DFT results

SiGe (space group Cm), uniaxially strained by +3% along [100], zero transverse strain by HSE06@PBE (remark: doubtful: the step to a band edge, which was taken from another method's bands, may not hold here) -> calculated band gap Eg 0.78 eV [lab value: Si0.5Ge0.5 (alloy, amorphous): optical gap 1.45 eV (film, hydrogenated a-Si,Ge:H, about 50 at.% Ge, glow discharge, Tauc plot)]
MnFe2 (space group P-3m1), (0001) biaxial strain, ε = -0.75% by LDA -> magnetic moment 1.59 μ_B/atom
In2GeSnO7 (space group Cm) by GGA-PBEsol -> ρ 5.865 g/cm3, mean nearest-neighbour distance 1.890 angstrom, a-axis length 6.636 angstrom, b-axis lattice constant 8.925 angstrom, c 5.187 angstrom, β angle of the conventional unit cell 100.8 deg
CuCl2 (space group Fm-3m) by LDA -> volume per atom 17.8 Å3/atom [lab value: CuCl2 (C2/m): volume 21.92 Å³/atom (diffraction)]